Simulation summary

CaMg2Ag2 (I4/mmm), under biaxial strain of -1% in the (100) plane | PET-OMat-S (machine-learned potential) | cell volume per atom 23.8 Å³/atom
open-framework Si (Si24) (Cmcm), -1% biaxial strain in the (010) plane | DFT (PBEsol) | cell volume per atom 21.2 Å³/atom [expt.: unstrained Si (Fd-3m): volume 20.02 Å³/atom (298 K, diffraction)]
BaS2 (Immm), +1.2% biaxial strain in the (010) plane | GAM | cell volume per atom 32.1 Å³/atom [expt.: unstrained BaS2 (C2/c): volume 29.04 Å³/atom (diffraction)]
TiPtS2Se2 (P-3m1) | r2SCAN+rVV10 | cell volume per atom 20.5 Å³/atom
Hf2Nb7 (C2/m) | DFT (PBEsol) | cell volume per atom 18.3 Å³/atom
MgZrPdZn (F-43m) | PET-OMat-S (machine-learned potential) | cell volume per atom 17.6 Å³/atom
SrInO3 (Pm-3m) | DFT (r2SCAN) | cell volume per atom 14.2 Å³/atom
Sn5SSe4 (C2/m) | HSE12s | cell volume per atom 26.6 Å³/atom
Ga4P3Sb (P-43m) | GFN1-xTB (tight binding) | cell volume per atom 23.9 Å³/atom
K2Cd2SSe2 (C2/m) | DFT (PBEsol) | cell volume per atom 29.0 Å³/atom
Hf3Cu (P4/mmm) | hybrid DFT (HSE06) | cell volume per atom 19.9 Å³/atom
WCo (Pmma), under biaxial strain of +0.75% in the (001) plane | r2SCAN+rVV10 | cell volume per atom 12.8 Å³/atom